DFT results

compound; symmetry; case; expt.; method; volume per atom (PBE) [Å^3/atom]; ΔEf (PBE) [eV atom⁻¹]
ZnSiO3; Cmme; compare: mixture; "ZnSiO3 (C2/c): volume 11.05 Å³/atom (diffraction); ZnSiO3 (phase not stated): formation enthalpy -1260 kJ/mol (298 K)"; GGA-PBE; 14.38; -2.225
LiLuO2; I41/amd, tetragonal; compare: structure; -; GGA-PBE; 12.20; -2.910